Simulation summary

## Zr2Ta3Si4 (P21/c)
DFT (PBEsol) results
V/N: 16.2 A^3/atom

## Ru₅Ni₂Pt (Cm, #8)
DFT (r2SCAN) results
V/N: 13.1 A^3/atom

## TaAs₂ (C2/m, #12)
DFT (r2SCAN) results
V/N: 18.1 A^3/atom

## Sr₃Cu₄Al₂ (C2/m, #12)
PET-OMat-S (machine-learned potential) results
V/N: 23.1 A^3/atom

## Ni₄RhAl₅ (P4/mmm, #123)
DFT (r2SCAN) results
V/N: 12.0 A^3/atom

## Sc₆Bi₃SbTe₂ (C2, #5)
DFT (PBEsol) results
V/N: 25.3 A^3/atom

## In6Ga2PtO8 (Fm-3m)
DFT-LDA results
V/N: 14.3 A^3/atom

## CdHgZn2Te4 (Pm)
PET-MAD-S 1.6 (machine-learned potential) results
V/N: 31.8 A^3/atom

## BaCaMn₂O₅ (P4/mmm, #123)
DFT (r2SCAN) results
remark: not the ground state
V/N: 12.6 A^3/atom

## SrO₂ (Immm, #71)
hybrid DFT (HSE06) results
V/N: 15.2 A^3/atom
lab value: SrO2 (I4/mmm): volume 13.76 Å³/atom (diffraction)

## CrB-type NiB
DFT (PBEsol) results
V/N: 7.8 A^3/atom
lab value: volume 8.02 Å³/atom (diffraction)

## ordered Si₀.₅Ge₀.₁₂₅Sn₀.₃₇₅ (Cm, #8)
PET-MAD-S 1.6 (machine-learned potential) results
V/N: 25.8 A^3/atom